Sr6N2OF3 in C2/m, (010) surface, 5.6 Å film
functional: HSE06
calculated electronic band gap: 0.00 eV

ZrSe<sub>2</sub> (zirconium(IV) selenide) in R-3m, rhombohedral, nanosheet, 1 layer
functional: vdW-DF-cx
calculated electronic band gap: 0.55 eV
expt.: ZrSe2 (P-3m1): band gap 1.1 eV (film, doped, 1 layer, 300 K, ARPES)

titanium vanadium nitride Ti<sub>3</sub>V<sub>2</sub>N<sub>4</sub> in C2/m, monoclinic
functional: HSE06
calculated electronic band gap: 0.00 eV

TbRh2Ge2 in I4/mmm, (100) surface, 6.1 Å film
functional: HSE06
calculated electronic band gap: 0.00 eV

scandium hafnium zirconium oxide Sc<sub>6</sub>HfZrO<sub>12</sub> in Pm, monoclinic
functional: rev-vdW-DF2
calculated electronic band gap: 0.00 eV

Cd2Zn3Se5 in I-4m2, (100) surface, 6.1 Å film
functional: HSE06
calculated electronic band gap: 2.47 eV

GaB<sub>4</sub>As<sub>5</sub> (100) surface in Imm2, orthorhombic, 5.2 Å film
functional: HISS
calculated electronic band gap: 0.60 eV

Zr-Cu-Al compound Zr<sub>5</sub>Cu<sub>2</sub>Al in I4/mmm, tetragonal
functional: HSEsol
calculated electronic band gap: 0.00 eV

titanium aluminum niobium carbide TiAlNb<sub>2</sub>C<sub>4</sub> in C2/m, monoclinic, (010) surface plane, 4.6 Å film
functional: HSE06
calculated electronic band gap: 0.00 eV

Au-Ag-Sn compound Au<sub>3</sub>AgSn<sub>2</sub> in Cmcm, orthorhombic
functional: r2SCAN
calculated electronic band gap: 0.00 eV

Zr-Co compound Zr<sub>4</sub>Co in Ibam, orthorhombic, (110) surface plane, 10.9 Å film
functional: GAM
calculated electronic band gap: 0.00 eV

AgAt (silver astatide) in F-43m, cubic, (110) surface plane, 14.1 Å film
functional: r²SCAN+D3(BJ)
remark: doubtful: the cells may differ in a second way, such as a distortion that only some of them made, so their differences needn't come from the stated change
calculated electronic band gap: 1.23 eV

kermesite (antimony oxysulfide)
functional: HSE06+D3(BJ)
calculated electronic band gap: 1.90 eV

ordered Ba<sub>0.5</sub>Ca<sub>0.5</sub>As (11-20) surface in P-6m2, hexagonal, 7.1 Å film
functional: HISS+SOC
remark: doubtful: the gap is so narrow that the bands may be crossed or inverted
calculated electronic band gap: 0.12 eV

Ti-Co compound TiCo in Cmcm, orthorhombic
functional: HSEsol
calculated electronic band gap: 0.00 eV
expt.: TiCo (Pm-3m): band gap 0 eV (a metal, no gap)

Pd4Ag5 in I4/mmm, (001) surface, 4.0 Å film
functional: HSE12s
calculated electronic band gap: 0.00 eV